## D022 VPd3, -2% biaxial strain in the (001) plane
hybrid DFT (HSE06) results
remark: doubtful: the run may have ended in a false, metastable or unconverged electronic or spin state
volume: 14.3 Å³ per atom
measured: unstrained VPd3 (I4/mmm): volume 14.34 Å³/atom (diffraction)